Relaxed structures from a DFT study of Si on S's site in Sb2S3 (Pnma)

They can include metastable forms and reference structures, such as a clean host or a free molecule. Learned potentials proposed many of the starting structures, and made any amorphous part.

A periodic cell (S35Sb24Si, charge -2), relaxed in HSE06 with forces of up to 0.13 eV/Å left:
60
Lattice="0 0 -11.2231 0 -11.4668 0 -11.522 0 0" pbc="T T T"
Sb -7.732 -10.275 -11.202
Sb -11.515 -10.16 -11.117
Sb -5.69 -7.03 -10.581
Sb -9.635 -6.829 -10.351
Sb -1.77 -6.846 -10.354
S -5.778 -1.511 -10.2
S -9.629 -1.415 -10.182
S -1.924 -1.485 -10.117
S -9.59 -9.164 -9.535
S -1.835 -9.168 -9.531
S -5.695 -9.085 -9.302
Sb -3.88 -2.563 -8.904
Sb -11.516 -2.519 -8.882
Sb -7.708 -2.441 -8.88
S -11.467 -6.196 -8.77
S -7.737 -6.22 -8.715
S -3.64 -6.233 -8.691
S -3.952 -0.564 -7.424
S -7.741 -0.466 -7.433
S -0.089 -0.518 -7.368
Sb -7.598 -8.2 -7.256
Sb -3.748 -8.217 -7.254
Sb -11.427 -8.552 -6.746
S -5.864 -3.4 -6.679
S -1.942 -3.397 -6.691
S -9.631 -3.505 -6.594
S -5.676 -7.181 -6.001
S -9.536 -7.2 -5.843
S -1.809 -7.242 -5.836
Sb -6.067 -1.17 -5.705
Sb -2.229 -1.203 -5.669
Sb -10.086 -0.882 -5.417
Sb -11.427 -4.503 -5.068
Sb -7.783 -4.452 -5.077
Sb -3.817 -4.619 -4.709
Si -11.403 -10.112 -4.613
S -7.618 -10.061 -4.57
S -3.865 -10.129 -4.596
S -0.092 -2.258 -3.971
S -7.666 -2.323 -3.899
S -3.88 -2.308 -3.935
Sb -5.728 -9.054 -3.306
Sb -1.954 -9.101 -3.331
Sb -9.498 -8.927 -3.271
S -9.643 -5.121 -3.239
S -5.682 -5.237 -3.114
S -1.927 -5.148 -3.115
S -5.724 -10.988 -1.742
S -1.983 -10.988 -1.699
S -9.47 -10.886 -1.707
Sb -9.596 -3.194 -1.679
Sb -5.765 -3.261 -1.645
Sb -1.952 -3.203 -1.575
S -11.482 -8.042 -1.043
S -3.879 -8.054 -0.945
S -7.513 -8.035 -0.9
S -7.708 -4.308 -0.439
S -11.5 -4.239 -0.401
S -3.806 -4.27 -0.304
Sb -3.829 -10.32 -0.075

A periodic cell (S35Sb24Si), relaxed in HSE06:
60
Lattice="0 0 -11.2231 0 -11.4668 0 -11.522 0 0" pbc="T T T"
Sb -7.6 -10.128 -10.942
Sb -5.538 -6.904 -10.45
Sb -1.696 -6.947 -10.505
Sb -9.366 -6.904 -10.447
S -5.77 -1.468 -10.202
S -9.648 -1.389 -10.205
S -1.934 -1.471 -10.121
S -5.769 -9.209 -9.473
S -9.501 -9.144 -9.456
S -1.787 -9.105 -9.298
Sb -3.884 -2.554 -8.898
Sb -11.517 -2.448 -8.882
Sb -7.718 -2.41 -8.901
S -11.411 -6.295 -8.684
S -7.599 -6.254 -8.697
S -3.825 -6.322 -8.67
Sb -0.099 -8.397 -7.491
S -3.938 -0.558 -7.397
S -7.719 -0.436 -7.439
S -0.058 -0.467 -7.338
Sb -3.841 -8.291 -7.155
Sb -7.567 -8.223 -7.183
S -5.865 -3.397 -6.673
S -1.936 -3.396 -6.686
S -9.623 -3.487 -6.589
S -1.859 -7.42 -5.923
S -9.437 -7.157 -5.947
S -5.689 -7.182 -5.866
Sb -5.977 -1.167 -5.742
Sb -2.178 -1.222 -5.628
Sb -9.965 -0.997 -5.496
Sb -11.466 -4.484 -5.076
Sb -7.778 -4.438 -4.98
Sb -3.843 -4.598 -4.721
S -3.801 -10.104 -4.555
S -7.543 -10.029 -4.495
Si -11.127 -10.355 -4.089
S -0.071 -2.271 -3.99
S -3.876 -2.296 -3.918
Sb -9.346 -8.474 -3.802
S -7.672 -2.303 -3.817
Sb -1.862 -8.994 -3.394
Sb -5.644 -8.976 -3.301
S -9.676 -5.145 -3.229
S -5.697 -5.226 -3.105
S -1.936 -5.196 -3.138
S -10.17 -11.024 -2.209
S -2.021 -10.955 -1.762
S -5.683 -10.926 -1.698
Sb -5.787 -3.254 -1.644
Sb -9.624 -3.24 -1.639
Sb -1.945 -3.308 -1.53
S -0.013 -8.026 -0.956
S -7.62 -8.02 -0.895
S -3.741 -8.049 -0.82
S -7.715 -4.305 -0.4
Sb -0.057 -10.374 -0.271
S -3.835 -4.315 -0.273
S -0.002 -4.344 -0.325
Sb -3.88 -10.377 -0.085

A periodic cell (S35Sb24Si, charge +2), relaxed in HSE06:
60
Lattice="0 0 -11.2231 0 -11.4668 0 -11.522 0 0" pbc="T T T"
Sb -7.587 -10.217 -11.051
Sb -5.753 -6.95 -10.581
Sb -9.515 -6.902 -10.352
Sb -2.043 -6.869 -10.266
S -1.989 -1.463 -10.19
S -9.695 -1.445 -10.229
S -5.839 -1.441 -10.173
S -9.603 -9.194 -9.491
S -5.836 -9.218 -9.518
S -1.823 -9.14 -9.365
Sb -7.76 -2.485 -8.92
Sb -3.913 -2.521 -8.918
Sb -0.068 -2.488 -8.936
S -3.872 -6.355 -8.652
S -7.687 -6.293 -8.715
S -11.48 -6.321 -8.597
Sb -0.123 -8.482 -7.487
S -3.896 -0.572 -7.384
S -7.762 -0.536 -7.383
S -0.041 -0.538 -7.377
Sb -7.597 -8.316 -7.265
Sb -3.849 -8.396 -7.106
S -5.831 -3.439 -6.651
S -1.975 -3.442 -6.655
S -9.64 -3.416 -6.608
S -9.5 -7.216 -6.032
S -5.732 -7.223 -5.952
S -1.893 -7.453 -5.921
Sb -5.79 -1.216 -5.663
Sb -9.635 -1.188 -5.649
Sb -1.984 -1.242 -5.648
Sb -3.896 -4.567 -4.862
Sb -7.724 -4.482 -4.928
Sb -0.078 -4.525 -4.917
S -3.774 -10.137 -4.598
S -7.575 -10.041 -4.492
S -7.727 -2.281 -3.905
S -3.9 -2.309 -3.947
S -0.072 -2.316 -3.919
Sb -8.715 -7.917 -3.816
Sb -5.623 -9.023 -3.386
Sb -1.964 -8.841 -3.318
S -5.792 -5.194 -3.165
S -1.978 -5.212 -3.178
S -9.705 -5.15 -3.192
Si -10.806 -9.227 -2.928
S -9.998 -10.984 -2.048
S -2.012 -10.906 -1.798
S -5.701 -10.928 -1.709
Sb -5.793 -3.27 -1.605
Sb -1.948 -3.275 -1.598
Sb -9.651 -3.242 -1.562
S -11.476 -8.163 -1.128
S -7.669 -8.023 -0.884
S -3.809 -8.016 -0.828
S -7.718 -4.344 -0.361
S -3.866 -4.34 -0.34
S -0.037 -4.329 -0.343
Sb -0.056 -10.46 -0.134
Sb -3.86 -10.365 -0.107

A periodic cell (S35Sb24Si, charge +3, atomic moments summing to 0.5 μB), relaxed in HSE06 with forces of up to 0.10 eV/Å left:
60
Lattice="0 0 -11.2231 0 -11.4668 0 -11.522 0 0" pbc="T T T"
Sb -4.177 -10.398 -11.083
Sb -11.495 -10.404 -10.966
Sb -5.788 -7.081 -10.648
Sb -9.624 -6.991 -10.35
Sb -1.98 -6.971 -10.25
S -9.71 -1.463 -10.185
S -5.827 -1.456 -10.171
S -2.006 -1.496 -10.101
S -9.678 -9.411 -9.615
S -5.82 -9.335 -9.551
S -1.749 -9.274 -9.353
Sb -3.927 -2.545 -8.863
Sb -7.766 -2.447 -8.857
S -7.772 -6.521 -8.776
Sb -0.1 -2.513 -8.832
S -3.811 -6.397 -8.692
S -11.474 -6.47 -8.562
Sb -0.012 -8.605 -7.315
S -3.978 -0.581 -7.343
S -7.782 -0.504 -7.339
S -0.04 -0.521 -7.339
Sb -7.695 -8.432 -7.074
Sb -3.923 -8.35 -7.124
S -9.644 -3.388 -6.557
S -5.899 -3.417 -6.577
S -2.003 -3.415 -6.639
S -5.82 -7.208 -6.019
S -9.549 -7.237 -5.932
S -2.249 -7.115 -5.778
Sb -5.876 -1.172 -5.626
Sb -2.068 -1.236 -5.578
Sb -9.72 -1.148 -5.588
Sb -0.125 -4.488 -4.879
Sb -7.752 -4.412 -4.938
Sb -3.924 -4.528 -4.746
S -3.789 -10.111 -4.502
S -7.58 -9.927 -4.504
S -0.242 -9.916 -4.296
S -0.102 -2.266 -3.906
S -3.918 -2.236 -3.868
S -7.76 -2.276 -3.818
Sb -2.171 -8.433 -3.713
Sb -8.611 -7.708 -3.659
Sb -5.653 -9.003 -3.301
S -9.799 -5.165 -3.15
S -5.78 -5.22 -3.109
S -1.991 -5.153 -3.113
Si -10.46 -9.278 -2.735
S -9.665 -11.053 -1.875
S -5.776 -11.001 -1.759
Sb -5.816 -3.306 -1.556
Sb -9.68 -3.293 -1.486
Sb -1.97 -3.269 -1.455
S -0.111 -8.366 -1.186
S -7.688 -8.152 -0.923
S -3.811 -8.166 -0.821
S -7.748 -4.39 -0.319
S -3.872 -4.367 -0.263
Sb -7.817 -10.49 -0.162
S -0.066 -4.371 -0.233

A periodic cell (S35Sb24Si, charge +4), relaxed in HSE06:
60
Lattice="0 0 -11.2231 0 -11.4668 0 -11.522 0 0" pbc="T T T"
Sb -11.334 -10.515 -10.979
Sb -4.116 -10.352 -11.039
Sb -5.993 -7.003 -10.556
Sb -2.228 -6.938 -10.374
Sb -9.714 -6.964 -10.277
S -5.824 -1.455 -10.188
S -9.736 -1.441 -10.22
S -2 -1.517 -10.144
S -9.728 -9.358 -9.473
S -5.819 -9.323 -9.535
S -1.87 -9.173 -9.305
Sb -3.915 -2.543 -8.872
Sb -0.102 -2.521 -8.857
Sb -7.75 -2.419 -8.854
S -7.775 -6.536 -8.73
S -3.966 -6.379 -8.683
S -11.465 -6.359 -8.535
Sb -0.171 -8.523 -7.453
S -3.959 -0.571 -7.368
S -0.037 -0.531 -7.358
S -7.781 -0.484 -7.347
Sb -3.974 -8.393 -7.221
Sb -7.636 -8.49 -6.935
S -1.995 -3.412 -6.688
S -9.63 -3.388 -6.581
S -5.896 -3.406 -6.632
S -2.017 -7.31 -6.013
S -9.49 -7.254 -5.905
S -5.766 -7.219 -5.93
Sb -9.727 -1.157 -5.594
Sb -5.869 -1.174 -5.64
Sb -2.056 -1.238 -5.619
Sb -7.755 -4.391 -4.996
Sb -0.143 -4.497 -4.925
Sb -3.93 -4.548 -4.77
S -3.791 -10.126 -4.456
S -7.582 -9.938 -4.452
S -0.222 -9.965 -4.226
S -3.916 -2.269 -3.921
S -0.094 -2.285 -3.933
Sb -2.111 -8.481 -3.756
S -7.736 -2.274 -3.836
Sb -8.62 -7.646 -3.611
Sb -5.656 -8.964 -3.296
S -9.8 -5.176 -3.203
S -1.984 -5.172 -3.159
S -5.752 -5.231 -3.137
Si -10.465 -9.227 -2.67
S -9.682 -11 -1.738
S -5.754 -10.973 -1.7
Sb -5.794 -3.336 -1.579
Sb -9.657 -3.325 -1.508
Sb -1.942 -3.296 -1.46
S -0.126 -8.381 -1.117
S -7.748 -8.164 -0.86
S -3.791 -8.139 -0.826
S -7.718 -4.421 -0.337
S -3.832 -4.407 -0.271
S -0.033 -4.396 -0.26
Sb -7.661 -10.469 -0.049

A periodic cell (S35Sb24Si, charge -2), relaxed in DD-RSH-CAM:
60
Lattice="0 0 -11.2231 0 -11.4668 0 -11.522 0 0" pbc="T T T"
Sb -7.749 -10.257 -11.209
Sb -0.006 -10.098 -11.075
Sb -5.677 -7.097 -10.62
Sb -1.745 -6.856 -10.332
Sb -9.645 -6.839 -10.334
S -5.77 -1.507 -10.189
S -9.619 -1.394 -10.172
S -1.906 -1.474 -10.105
S -9.596 -9.178 -9.562
S -1.818 -9.167 -9.537
S -5.688 -9.083 -9.3
Sb -11.504 -2.459 -8.879
Sb -3.869 -2.527 -8.906
Sb -7.7 -2.409 -8.886
S -11.454 -6.219 -8.779
S -7.775 -6.23 -8.723
S -3.591 -6.242 -8.696
S -3.951 -0.573 -7.427
S -7.742 -0.474 -7.437
S -0.099 -0.496 -7.366
Sb -7.6 -8.165 -7.261
Sb -3.741 -8.186 -7.262
Sb -11.414 -8.566 -6.693
S -5.89 -3.387 -6.681
S -1.939 -3.379 -6.691
S -9.634 -3.532 -6.599
S -5.676 -7.153 -6.048
S -1.786 -7.257 -5.84
S -9.532 -7.224 -5.827
Sb -6.121 -1.183 -5.707
Sb -2.288 -1.223 -5.677
Sb -10.164 -0.855 -5.412
Sb -11.402 -4.448 -5.087
Sb -7.797 -4.414 -5.104
Sb -3.814 -4.618 -4.655
Si -11.396 -10.098 -4.567
S -7.613 -10.075 -4.551
S -3.866 -10.13 -4.593
S -3.885 -2.31 -3.951
S -0.105 -2.237 -3.983
S -7.663 -2.316 -3.923
Sb -5.725 -9.086 -3.312
Sb -1.977 -9.139 -3.326
S -9.645 -5.1 -3.259
Sb -9.464 -8.971 -3.247
S -5.666 -5.229 -3.099
S -1.935 -5.148 -3.103
S -5.711 -10.984 -1.748
S -2.012 -10.994 -1.712
S -9.44 -10.897 -1.7
Sb -9.597 -3.23 -1.685
Sb -5.759 -3.291 -1.623
Sb -1.951 -3.247 -1.563
S -11.482 -8.037 -1.037
S -3.88 -8.068 -0.942
S -7.495 -8.043 -0.903
S -7.707 -4.322 -0.464
S -11.495 -4.254 -0.417
S -3.801 -4.27 -0.294
Sb -3.833 -10.333 -0.116

A periodic cell (S35Sb24Si), relaxed in DD-RSH-CAM:
60
Lattice="0 0 -11.2231 0 -11.4668 0 -11.522 0 0" pbc="T T T"
Sb -7.631 -10.079 -10.912
Sb -1.683 -6.992 -10.52
Sb -9.332 -6.919 -10.411
Sb -5.532 -6.94 -10.427
S -5.752 -1.471 -10.19
S -9.631 -1.391 -10.191
S -1.914 -1.479 -10.103
S -5.774 -9.227 -9.488
S -9.503 -9.146 -9.455
S -1.792 -9.107 -9.286
Sb -3.871 -2.539 -8.91
Sb -11.498 -2.427 -8.874
Sb -7.704 -2.389 -8.913
S -11.404 -6.327 -8.68
S -7.589 -6.275 -8.683
S -3.863 -6.34 -8.669
Sb -0.181 -8.382 -7.486
S -3.934 -0.581 -7.406
S -7.708 -0.456 -7.445
S -0.043 -0.474 -7.35
Sb -3.887 -8.268 -7.149
Sb -7.557 -8.203 -7.14
S -5.869 -3.389 -6.661
S -1.918 -3.399 -6.68
S -9.612 -3.488 -6.569
S -1.914 -7.411 -5.945
S -5.692 -7.171 -5.855
S -9.382 -7.149 -5.911
Sb -6 -1.179 -5.749
Sb -2.214 -1.248 -5.647
Sb -10.007 -1.003 -5.507
Sb -11.44 -4.439 -5.07
Sb -7.761 -4.384 -4.971
Sb -3.826 -4.574 -4.694
S -3.814 -10.119 -4.562
S -7.543 -10.036 -4.469
Si -11.148 -10.351 -4.128
S -0.065 -2.253 -3.994
S -3.867 -2.281 -3.941
Sb -9.353 -8.503 -3.814
S -7.643 -2.273 -3.829
Sb -1.888 -9.023 -3.439
Sb -5.641 -9.016 -3.293
S -9.659 -5.109 -3.233
S -5.668 -5.209 -3.102
S -1.936 -5.173 -3.13
S -10.209 -11.028 -2.235
S -2.042 -10.938 -1.785
S -5.656 -10.929 -1.711
Sb -9.616 -3.258 -1.633
Sb -5.771 -3.283 -1.625
Sb -1.934 -3.329 -1.513
S -0.033 -8.021 -0.954
S -7.643 -8.017 -0.885
S -3.723 -8.044 -0.793
S -7.701 -4.314 -0.418
Sb -0.081 -10.364 -0.337
S -11.511 -4.352 -0.348
S -3.82 -4.321 -0.268
Sb -3.889 -10.366 -0.112

A periodic cell (S35Sb24Si, charge +1, atomic moments summing to 0.6 μB), relaxed in DD-RSH-CAM with forces of up to 0.11 eV/Å left:
60
Lattice="0 0 -11.2231 0 -11.4668 0 -11.522 0 0" pbc="T T T"
Sb -7.623 -10.088 -10.998
Sb -9.432 -6.96 -10.46
Sb -1.754 -6.985 -10.517
Sb -5.603 -6.914 -10.404
S -9.643 -1.44 -10.158
S -1.953 -1.461 -10.126
S -5.798 -1.431 -10.126
S -9.492 -9.165 -9.467
S -5.795 -9.234 -9.54
S -1.8 -9.11 -9.292
Sb -7.733 -2.466 -8.908
Sb -3.886 -2.498 -8.891
Sb -0.03 -2.48 -8.916
S -11.407 -6.326 -8.684
S -7.596 -6.289 -8.72
S -3.88 -6.346 -8.686
Sb -0.158 -8.405 -7.534
S -7.751 -0.552 -7.354
S -3.884 -0.577 -7.356
S -0.026 -0.56 -7.356
Sb -7.544 -8.209 -7.191
Sb -3.882 -8.277 -7.147
S -9.629 -3.441 -6.567
S -5.803 -3.431 -6.589
S -1.941 -3.439 -6.599
S -1.904 -7.418 -5.968
S -9.355 -7.132 -5.957
S -5.685 -7.174 -5.859
Sb -5.872 -1.224 -5.656
Sb -9.75 -1.196 -5.647
Sb -2.054 -1.246 -5.627
Sb -7.747 -4.45 -4.86
Sb -0.056 -4.513 -4.894
Sb -3.91 -4.516 -4.826
S -3.799 -10.087 -4.556
S -7.506 -10.01 -4.464
Si -11.113 -10.22 -4.093
Sb -9.258 -8.419 -3.868
S -3.868 -2.274 -3.927
S -0.035 -2.31 -3.933
S -7.72 -2.243 -3.883
Sb -1.899 -8.964 -3.441
Sb -5.615 -8.947 -3.311
S -1.946 -5.171 -3.154
S -9.639 -5.137 -3.155
S -5.76 -5.145 -3.131
S -10.244 -11.036 -2.288
S -2.033 -10.903 -1.809
S -5.661 -10.873 -1.713
Sb -9.615 -3.251 -1.572
Sb -1.929 -3.288 -1.566
Sb -5.766 -3.248 -1.58
S -7.693 -8.012 -0.937
S -0.024 -8.012 -0.927
S -3.707 -8.019 -0.802
S -7.679 -4.3 -0.36
Sb -0.088 -10.367 -0.344
S -3.846 -4.309 -0.336
S -0.007 -4.324 -0.341
Sb -3.88 -10.332 -0.129

A periodic cell (S35Sb24Si, charge +2), relaxed in DD-RSH-CAM:
60
Lattice="0 0 -11.2231 0 -11.4668 0 -11.522 0 0" pbc="T T T"
Sb -7.56 -10.173 -11.051
Sb -5.747 -6.973 -10.583
Sb -9.512 -6.928 -10.315
Sb -2.039 -6.864 -10.229
S -1.994 -1.461 -10.165
S -9.698 -1.445 -10.201
S -5.843 -1.428 -10.156
S -9.61 -9.213 -9.511
S -5.836 -9.218 -9.526
S -1.802 -9.12 -9.358
Sb -7.762 -2.46 -8.92
Sb -3.918 -2.493 -8.923
Sb -0.069 -2.476 -8.934
S -3.879 -6.377 -8.651
S -7.695 -6.316 -8.717
S -11.47 -6.335 -8.565
Sb -0.169 -8.481 -7.5
S -7.763 -0.557 -7.377
S -3.901 -0.593 -7.376
S -0.043 -0.566 -7.37
Sb -7.584 -8.306 -7.27
Sb -3.862 -8.386 -7.1
S -5.832 -3.455 -6.631
S -9.644 -3.422 -6.593
S -1.975 -3.449 -6.635
S -1.918 -7.453 -5.956
S -9.471 -7.238 -6.04
S -5.733 -7.214 -5.983
Sb -5.794 -1.25 -5.668
Sb -1.985 -1.265 -5.655
Sb -9.638 -1.212 -5.66
Sb -7.722 -4.451 -4.906
Sb -3.885 -4.532 -4.853
Sb -0.069 -4.494 -4.903
S -3.791 -10.144 -4.585
S -7.546 -10.063 -4.469
S -3.899 -2.293 -3.959
S -7.731 -2.266 -3.914
S -0.074 -2.299 -3.935
Sb -8.73 -7.98 -3.847
Sb -5.617 -9.03 -3.387
Sb -1.98 -8.875 -3.326
S -5.789 -5.166 -3.17
S -1.976 -5.181 -3.179
S -9.704 -5.121 -3.19
Si -10.834 -9.254 -2.965
S -10.039 -11.013 -2.065
S -2.025 -10.886 -1.801
S -5.68 -10.893 -1.696
Sb -9.655 -3.258 -1.562
Sb -5.797 -3.289 -1.596
Sb -1.953 -3.289 -1.592
S -11.463 -8.168 -1.161
S -7.657 -8.001 -0.859
S -3.787 -7.992 -0.801
S -7.719 -4.344 -0.377
S -3.87 -4.34 -0.354
S -0.042 -4.326 -0.362
Sb -0.015 -10.43 -0.167
Sb -3.841 -10.338 -0.138

A periodic cell (S35Sb24Si, charge +3, atomic moments summing to 0.6 μB), relaxed in DD-RSH-CAM:
60
Lattice="0 0 -11.2231 0 -11.4668 0 -11.522 0 0" pbc="T T T"
Sb -4.197 -10.374 -11.083
Sb -11.499 -10.353 -10.974
Sb -5.808 -7.134 -10.654
Sb -9.644 -7.012 -10.316
Sb -1.991 -7.002 -10.231
S -9.712 -1.46 -10.17
S -5.819 -1.453 -10.153
S -2.01 -1.489 -10.082
S -9.673 -9.413 -9.629
S -5.828 -9.355 -9.555
S -1.736 -9.285 -9.355
Sb -3.927 -2.529 -8.865
Sb -7.768 -2.416 -8.869
S -7.784 -6.546 -8.784
Sb -0.098 -2.491 -8.843
S -3.784 -6.413 -8.68
S -11.457 -6.493 -8.544
Sb -0.01 -8.602 -7.315
S -3.985 -0.603 -7.339
S -7.784 -0.519 -7.338
S -0.035 -0.544 -7.34
Sb -7.675 -8.413 -7.076
Sb -3.925 -8.324 -7.114
S -5.91 -3.424 -6.565
S -1.996 -3.425 -6.626
S -9.642 -3.392 -6.538
S -5.816 -7.187 -6.05
S -9.529 -7.265 -5.938
S -2.266 -7.136 -5.757
Sb -2.076 -1.268 -5.59
Sb -9.73 -1.162 -5.602
Sb -5.88 -1.199 -5.64
Sb -0.128 -4.462 -4.866
Sb -7.754 -4.382 -4.946
Sb -3.925 -4.497 -4.718
S -3.803 -10.124 -4.5
S -7.555 -9.91 -4.491
S -0.255 -9.905 -4.29
S -0.106 -2.255 -3.92
S -3.921 -2.219 -3.884
S -7.761 -2.269 -3.838
Sb -2.191 -8.466 -3.725
Sb -8.605 -7.73 -3.679
Sb -5.635 -9.012 -3.308
S -9.81 -5.149 -3.155
S -5.761 -5.2 -3.106
S -1.998 -5.13 -3.115
Si -10.467 -9.267 -2.742
S -9.645 -11.03 -1.885
S -5.766 -10.973 -1.758
Sb -9.679 -3.326 -1.491
Sb -5.812 -3.33 -1.542
Sb -1.971 -3.285 -1.447
S -0.114 -8.351 -1.188
S -7.683 -8.142 -0.917
S -3.797 -8.154 -0.782
S -7.742 -4.4 -0.334
S -3.868 -4.364 -0.264
S -0.07 -4.366 -0.25
Sb -7.821 -10.466 -0.2

A periodic cell (S35Sb24Si, charge +4), relaxed in DD-RSH-CAM with forces of up to 0.11 eV/Å left:
60
Lattice="0 0 -11.2231 0 -11.4668 0 -11.522 0 0" pbc="T T T"
Sb -11.313 -10.483 -11.032
Sb -4.146 -10.359 -11.046
Sb -6.002 -7.063 -10.57
Sb -2.254 -6.976 -10.352
Sb -9.719 -6.987 -10.222
S -9.741 -1.425 -10.204
S -5.823 -1.447 -10.169
S -2.011 -1.51 -10.115
S -9.73 -9.379 -9.494
S -5.828 -9.346 -9.544
S -1.852 -9.192 -9.31
Sb -3.921 -2.523 -8.873
Sb -0.104 -2.486 -8.866
Sb -7.765 -2.378 -8.861
S -7.77 -6.555 -8.723
S -3.946 -6.393 -8.669
S -11.438 -6.398 -8.506
Sb -0.203 -8.565 -7.492
S -3.97 -0.592 -7.361
S -0.043 -0.543 -7.355
S -7.79 -0.488 -7.341
Sb -3.984 -8.375 -7.216
Sb -7.615 -8.438 -6.943
S -1.993 -3.414 -6.667
S -9.635 -3.393 -6.566
S -5.908 -3.406 -6.608
S -2.019 -7.352 -6.027
S -9.444 -7.246 -5.888
S -5.744 -7.196 -5.944
Sb -5.877 -1.192 -5.65
Sb -2.063 -1.254 -5.631
Sb -9.735 -1.178 -5.603
Sb -7.766 -4.353 -5.002
Sb -0.151 -4.471 -4.91
Sb -3.936 -4.526 -4.732
S -3.792 -10.139 -4.459
S -7.549 -9.908 -4.42
S -0.231 -9.978 -4.206
S -7.751 -2.251 -3.863
S -3.926 -2.253 -3.938
S -0.103 -2.272 -3.948
Sb -2.114 -8.51 -3.799
Sb -8.594 -7.659 -3.631
Sb -5.625 -8.969 -3.305
S -9.809 -5.17 -3.208
S -5.751 -5.208 -3.131
S -1.994 -5.145 -3.148
Si -10.455 -9.196 -2.689
S -9.66 -10.973 -1.751
S -5.743 -10.953 -1.7
Sb -5.795 -3.363 -1.555
Sb -9.666 -3.371 -1.519
Sb -1.948 -3.309 -1.451
S -0.106 -8.362 -1.122
S -7.724 -8.158 -0.859
S -3.791 -8.141 -0.791
S -7.72 -4.432 -0.348
S -3.836 -4.401 -0.268
S -0.044 -4.397 -0.269
Sb -7.67 -10.447 -0.088
